Crystal & Symmetry & Case & Functional & Remark & top zone-centre optical mode [1/cm] & experimental value \\
\hline
V3Ni2 & I4/mmm & -1% uniaxial strain along [001] & PBEsol & without LO-TO splitting & 323 & - \\
Hf2VMo2 & R-3m & - & HISS & without LO-TO splitting & 254 & - \\
AuAsO4 & C2/c & - & PET-OMAD-S (machine-learned potential) & doubtful: it relaxed to a cell whose proportions differ from the given one's by over 8%; without LO-TO splitting & 820 & - \\
Mn3Co & Pmmm & - & PBEsol & doubtful; without LO-TO splitting & 258 & - \\
L12 TaRh3 & Pm-3m & -3.6% uniaxial strain along [110] & LDA & without LO-TO splitting & 279 & - \\
Heusler MnRh2Al & - & - & vdW-DF2 & without LO-TO splitting & 257 & - \\
Ga3AlP2Sb2 & P3m1 & +1% uniaxial strain along [11-20] & PET-OMat-S (machine-learned potential) & without LO-TO splitting & 400 & - \\
Sr2AuO2Br & R-3m & on the lattice of Ba2AuO2Br & r2SCAN & without LO-TO splitting & 565 & - \\
Cd2Fe3Si & R-3m & +0.8% biaxial strain in the (0001) plane & SevenNet-0 (machine-learned potential) & without LO-TO splitting & 385 & - \\
Ga2AlBAs4 & P-42m & - & PBEsol & without LO-TO splitting & 529 & - \\
VRu2Zn & P4/mmm & - & r2SCAN & without LO-TO splitting & 272 & - \\
Hf2GaC & R-3m & +0.75% uniaxial strain along [11-20] & SevenNet-l3i5 (machine-learned potential) & without LO-TO splitting & 497 & - \\
Ti3N2 & R3m & - & PBEsol & without LO-TO splitting & 591 & - \\
wurtzite MgTe & P63mc & -3% uniaxial strain along [11-20] & BLYP & without LO-TO splitting & 251 & - \\
ZrNiSi & Imma & - & SevenNet-l3i5 (machine-learned potential) & without LO-TO splitting & 418 & - \\
ZrAg2 & I4/mmm & - & PET-OMAD-S (machine-learned potential) & without LO-TO splitting & 197 & - \\
gamma′-Ni3Al & Pm-3m & +2.4% biaxial strain in the (110) plane & HISS & without LO-TO splitting & 335 & - \\
CdIn2PbO6 & R3 & - & HSE06 & without LO-TO splitting & 607 & - \\
SrYPb4 & I-4m2 & - & PBEsol & without LO-TO splitting & 129 & - \\
TaNiSb & P63/mmc & - & PBEsol & without LO-TO splitting & 214 & - \\
In4Sb3P & Cm & +1% uniaxial strain along [001] & r2SCAN & without LO-TO splitting & 281 & - \\
Hg3CdSeTe3 & Pmm2 & - & PBEsol & without LO-TO splitting & 160 & - \\
Ca2LaTaSe6 & R-3 & - & r2SCAN & without LO-TO splitting & 237 & - \\
trirutile-type MgTa2O6 & - & - & PBEsol & without LO-TO splitting & 875 & - \\
ScAl2N3 & I-4m2 & at 10 GPa & PBEsol & without LO-TO splitting & 786 & - \\
Mg2H2O3 & P-3m1 & -1% uniaxial strain along [11-20] & r2SCAN+D3(BJ) & without LO-TO splitting & 3891 & - \\
NaAuH2 & R-3m & - & PBEsol & without LO-TO splitting & 2084 & - \\
L21 VNi2Ga & - & - & N12 & without LO-TO splitting & 220 & - \\
Sn3GeO8 & P-4m2 & -2% biaxial strain in the (110) plane & PBEsol & without LO-TO splitting & 771 & - \\
CdPtH6 & R-3 & - & r2SCAN & without LO-TO splitting & 2175 & - \\
As2Se3 & C2/m & -1.5% uniaxial strain along [010], other dimensions held & HSE06+D3(BJ) & without LO-TO splitting & 267 & - \\
InCuS2 & P3m1 & on the lattice of YCuS2 & PBEsol & without LO-TO splitting & 341 & unstrained InCuS2 (I-42d): highest zone-centre phonon = 328 cm⁻¹ (infrared spectroscopy) \\